Calculated properties

With r2SCAN+rVV10, we obtain for LiSSe6SiY3 (P21) (remark: without LO-TO splitting) a top zone-centre optical mode of 498 cm-1. Calculations on sodium thioarsenate (Pmn21) with DFT-r2SCAN yield a volume per atom of 27.0 Å^3/atom. Calculations on Bi2IS (R-3m) with r2SCAN+rVV10 yield a volume per atom of 34.1 Å^3/atom. With r2SCAN+rVV10, we obtain for CdCl5Ga (I-4) a theoretical density of 3.48 g/cc and an atomization energy per atom of 2.94 eV atom⁻¹. Calculations on LiTi2N3 (Cmcm) with DFT-r2SCAN yield a net magnetic moment μ of 0.00 Bohr magnetons per atom. With r2SCAN+rVV10, we obtain for AlF5Na2 (P4/mmm) a volume per atom of 12.9 Å^3/atom. Calculations on hafnium tin carbide MAX phase (wavelength: 800, thickness: 10) with PBEsol, for the best-conducting or the mean polarisation (remark: above a zero of ε1 at 1.56 eV that is too damped to count) yield a lowest plasmon energy for the most conductive or the average polarisation of 18.32 eV. With DFT-r2SCAN, we obtain for AlKO4Si (I-4) a volume per atom of 15.2 Å^3/atom. Experiment gives AlKO4Si (P63) a volume of 14.32 Å³/atom (diffraction). With DFT-r2SCAN, we obtain for half-Heusler AuMgSn a theoretical band-gap energy of 0.00 eV. With DFT-HSE06, we obtain for ordered Rb0.5Na0.5Se (P63/mmc) a theoretical band-gap energy of 1.50 eV. With r2SCAN+rVV10, we obtain for PdSSe (P21) a mean phonon Γ/ω (r2SCAN+vdW, 300 K) of 0.6 %, a ratio of the largest to the smallest principal lattice thermal conductivity at 300 K in r2SCAN with van der Waals interactions of 8.1, a MFP below which phonons contribute 50% of κ_lat at 300 K (r²SCAN, BTE) of 83.7 nm, a direction-averaged phonon thermal conductivity of the isotopically pure crystal at 300 K from the Boltzmann transport equation with r2SCAN of 15.87 W/m·K, a τ_4ph⁻¹/τ_tot⁻¹ for heat-carrying modes (r2SCAN-BTE, T = 300 K) of 9 % and a largest principal value of the lattice thermal conductivity tensor at 300 K from r²SCAN with van der Waals interactions of 25.1 W/m·K. With DFT-r2SCAN, we obtain for Heusler Cu2MnSn a volume per atom of 14.9 Å^3/atom. In experiments on it, the volume is 14.72 Å³/atom (diffraction).